Compound	Space group	System	Functional	Remark	V/N [Å³ per atom]	experiment
Rb2SrMgBi2	P-4m2	-	PBE0	-	42	-
calcium iridium zinc silicide Ca2Ir2ZnSi	P4mm, #99	-	PET-MAD-S 1.6 (machine-learned potential)	-	21	-
Mg1 S3 Si1	R-3, #148	-	mBEEF	-	18	-
B19 TiPd	-	-	LDA	-	15	TiPd (Pm-3m): volume = 16.08 Å³/atom (diffraction)
Ag1 In1 Se1 Te1	I2_12_12_1, #24	-	PBEsol	-	30	-
Sc2Si	P-62m	-	OFR2	-	20	-
Al2 Mg1 Pd1 Pt2 Zr3	Amm2, #38	-	r2SCAN	-	18	-
La2PtSe	P4/mmm	-	mBEEF	-	28	-
3R-MoSe2	R3m	-	optB86b-vdW	-	20	-
intermetallic TaMo4	I4/m, #87	+3.6% biaxial strain in the (001) plane	AM05	-	16	-
Cu2 S3 Se1 Sn1 Zn1	Cm, #8	-	PBEsol	-	20	-
V2Al	I4/mmm	-	r2SCAN	-	14	-
scandium indium aluminum nitride ScIn2AlN4	R3m, #160	-	r2SCAN	-	11	-
titanium tantalum palladium silicide TiTaPd2Si2	Amm2, #38	-	TM	doubtful: it relaxed to a cell whose proportions differ from the given one's by over 8%	15	-
intermetallic Ir4Cu3	R3, #146	-	optB88-vdW	-	14	-
silver scandium sulfide AgScS2	P-4m2, #115	-	BEEF-vdW	-	25	-